Calculated properties

Calculations on a two-dimensional crystal of ScVAs2Br2 in Pm (1 layer) with DFT-HSE06 yield a calculated smallest valence-to-conduction band gap at the same k-point of 1.450 eV.
With PBE+D3(BJ), we obtain for P_S (site 1 of 3) in TaWS3Se in P3m1 (8.33% P) a near-Fermi-level density of states (DOS, window half-width ≈ 0.4 eV) of 0.447 states/eV per atom.
With DFT-r2SCAN, we obtain for Si_As in ordered Ta0.5Nb0.5As0.5P0.5 in Imm2 (1 in 9) a near-Fermi-level density of states (DOS, window half-width ≈ 0.4 eV) of 0.230 states/eV per atom.
Calculations on ordered SnS1.4Se0.6 in Cm with PET-OMAD-S+D3(BJ) (machine-learned potential) (remark: without LO-TO splitting) yield a highest phonon wavenumber at q = 0 (without LO–TO splitting) of 321 cm^-1.
With SCAN, we obtain for NaLaTe2(10-10) in R-3m (7.9 Å film) a calculated smallest valence-to-conduction band gap at the same k-point of 1.983 eV.
Calculations on rock salt TiN(110) in Fm-3m (9.0 Å film) with MEAM (force field) yield a specific surface energy of 2.62 J/m².
Experiment gives GeSe (orthorhombic (GeS-type, Pnma)) an ionisation energy of 5.47 eV (photoemission). With DFT (LDA), we obtain for a sheet of alpha-GeSe in Pnma (4 layers) an IP of 4.94 eV.
With DFT-PBE, we obtain for the (001) surface of ZnSnO3 in C2/m (5.8 Å film) (remark: doubtful: it includes the strain energy of another functional's geometry) a specific surface energy of 0.69 J/m².
Calculations on a neutral Al-on-Sb antisite in In2AlSbAs2 in I-4m2 (under -3% of biaxial strain in the (001) plane (on the ordered crystal's own axes), 30-atom cell, from the pure elements) with MACE-MPA-0 (machine-learned potential) yield a formation energy E_f of 0.85 eV.
With PW91, we obtain for GeSc2Se2Te2 in Imm2 a calculated band gap of 0.28 eV.
Calculations on ordered YSc1.5Al0.5N3 in C2/m with DFT-PBE yield a formation energy per atom of -1.58 eV atom⁻¹.
In experiments on MgAl2O4 (Fd-3m), the formation enthalpy is -3.404 eV/atom (spinel, 298.15 K, activity-corrected Al-Mg melt equilibrium). With DFT-PBEsol, we obtain for MgAl2O4 spinel in Fd-3m a formation energy per atom of -3.10 eV atom⁻¹.